Q: What does PBEsol give for NaNiSe2 in C2/c (+1% biaxial strain in the (001) plane)?
A: The a is 6.941 Å, the unit-cell edge length b is 9.965 Å, the lattice parameter c is 5.256 Å, the density ρ is 4.763 g/cc, the average nearest-neighbor distance is 2.484 Å and the shortest bond length from Ni to its first coordination sphere is 2.279 Å.

Task: estimate the LDA result for NbW in Pm-3m, cubic.
Answer: DOS near EF (about ±0.2 eV) 0.533 states/eV per atom and average band velocity magnitude at EF 8.925 10⁵ m/s

Q: What does HSE06@PBE give for La3O8Re in Cmcm, orthorhombic (shear strain of +2.25% between the [010] and [100] directions)?
A: The calculated bandgap is 3.42 eV.

Task: estimate the PBEsol result for Sc3BSn in Pm-3m (+1% uniaxial strain along [111]).
Answer: cell volume per atom 19.6 Å3/atom
Experimentally, unstrained Sc3BSn (Pm-3m) has a volume of 19.10 Å³/atom (diffraction).